Calculated properties

HSE12 run on RbBaRhF6 (F-43m), Cl substituting for F, 16.7% Cl finished: calculated widest gap near the Fermi level = 4.768 eV, calculated gap between filled and empty levels = 4.768 eV
r2SCAN+D3(BJ)-ATM run on Sc3InN4 (Cmmm), Ti substituting for Sc (site 3 of 3), 1 in 12 finished: calculated widest gap near the Fermi level = 0.934 eV, calculated gap between filled and empty levels = 0.000 eV
DD-r2SCANH run on ordered KTe₀.₅S₁.₅ (P2₁/c, No. 14), Nb(Te) center, 1 in 4 (remark: doubtful: the run may have ended in a false, metastable or unconverged electronic or spin state) finished: calculated widest gap near the Fermi level = 1.509 eV, calculated gap between filled and empty levels = 0.000 eV, net spin moment of the cell = 0.000 μB, largest spin moment on one atom = 0.000 μB
DFT-HSE06 run on SiO2 (Im-3m) finished: calculated widest gap near the Fermi level = 7.201 eV, calculated gap between filled and empty levels = 7.201 eV; vs measured: SiO2 (amorphous): band gap 9.3 eV (photoconductivity)
GW (G₀W₀@r2SCAN) run on hexagonal zinc telluride (P6₃mc, No. 186) finished: calculated widest gap near the Fermi level = 2.459 eV, calculated gap between filled and empty levels = 2.459 eV; vs measured: ZnTe (P63mc): band gap 2.3 eV (nanostructure, micro-photoluminescence of single nanowires at room temperature)
vdW-DF3-opt1 run on Zn₆S₅Se (Cm, No. 8) finished: calculated widest gap near the Fermi level = 1.483 eV, calculated gap between filled and empty levels = 1.483 eV
mTASK run on Ruddlesden–Popper Sr3Ti2O7 (I4/mmm) finished: calculated widest gap near the Fermi level = 2.985 eV, calculated gap between filled and empty levels = 2.985 eV; vs measured: band gap 3.14 eV (powder, UV-visible diffuse reflectance)
DD-RSH-CAM run on enargite-type copper thiophosphate finished: calculated widest gap near the Fermi level = 2.558 eV, calculated gap between filled and empty levels = 2.558 eV
DFT-HSE06 run on wolframite indium tantalate (P2/c, No. 13) finished: calculated widest gap near the Fermi level = 5.324 eV, calculated gap between filled and empty levels = 5.324 eV
HSE12 run on LaGe₂NbO₈ (I-4, No. 82) finished: calculated widest gap near the Fermi level = 4.609 eV, calculated gap between filled and empty levels = 4.609 eV
DFT-r2SCAN run on Ba₂SiSe₄ (P2₁/m, No. 11), Rb(Ba) center (11-fold site), 25% Rb finished: calculated widest gap near the Fermi level = 2.042 eV, calculated gap between filled and empty levels = 0.000 eV
DFT-r2SCAN run on PbCd₃Se₂Te₂ (Cm, No. 8), Sb(Se) center (4-fold site), 1 in 8 (remark: doubtful) finished: calculated widest gap near the Fermi level = 0.526 eV
DFT-HSE06 run on In₆Ga₂PtO₈ (Fm-3m, No. 225), Pb(In) center, 1 in 12 finished: calculated widest gap near the Fermi level = 0.889 eV, calculated gap between filled and empty levels = 0.000 eV
DFT-r2SCAN run on Ge₅Si₇ (P-4m2, No. 115) finished: calculated widest gap near the Fermi level = 0.627 eV, calculated gap between filled and empty levels = 0.627 eV
DFT-HSE06 run on Ga₃Al₄P₄As₃ (R3m, No. 160) finished: calculated widest gap near the Fermi level = 1.922 eV, calculated gap between filled and empty levels = 1.922 eV
DFT-r2SCAN run on InGa₂Sb₃ (Cc, No. 9), Zn(Ga) center (site 1 of 2), 1 in 12 finished: calculated widest gap near the Fermi level = 0.256 eV, calculated gap between filled and empty levels = 0.000 eV
r2SCAN+rVV10 run on Ga₇AlSe₅S₃ (P3m1, No. 156), Ge(Ga) center (site 4 of 7), 1 in 21 finished: calculated widest gap near the Fermi level = 0.640 eV, calculated gap between filled and empty levels = 0.000 eV
DFT-HSE06 run on Zn₇S₄Se₃ (R3m, No. 160), P(S) center (site 1 of 4), 25% P (remark: doubtful: the moment doesn't fit the electron count, so bands are partly filled on this k-mesh) finished: calculated widest gap near the Fermi level = 1.240 eV, calculated gap between filled and empty levels = 0.000 eV, net spin moment of the cell = 0.556 μB, largest spin moment on one atom = 0.319 μB
DFT-r2SCAN run on KLuO2 (P63/mmc), neutral H interstitial, 32-atom cell finished: calculated widest gap near the Fermi level = 1.847 eV, calculated gap between filled and empty levels = 1.513 eV
rVV10 run on silicon diselenide (P2₁/c, No. 14), Pd(Si) center (site 2 of 2), 1 in 8 finished: calculated widest gap near the Fermi level = 0.318 eV, calculated gap between filled and empty levels = 0.000 eV; vs measured: undoped SiSe2 (phase not stated): band gap 2.4 eV
DD-r2SCANH run on Sc3In2Al3N8 (P3m1), neutral In vacancy (site 1 of 2), 48-atom cell (remark: doubtful) finished: calculated widest gap near the Fermi level = 1.032 eV
r2SCAN50+SOC run on In2AlP2As (Cm) finished: calculated widest gap near the Fermi level = 3.853 eV, calculated gap between filled and empty levels = 3.853 eV
HISS run on Ca₅VO₆ (C2/m, No. 12) (remark: not the ground state) finished: calculated widest gap near the Fermi level = 3.794 eV, calculated gap between filled and empty levels = 3.794 eV, largest spin moment on one atom = 2.505 μB
DFT-HSE06 run on Ca₂MnBr₆, S(Br) center (next to 2 Ca and 1 Mn) in a sheet, 1 in 18 finished: calculated widest gap near the Fermi level = 2.692 eV, calculated gap between filled and empty levels = 1.712 eV, net spin moment of the cell = 14 μB, largest spin moment on one atom = 4.582 μB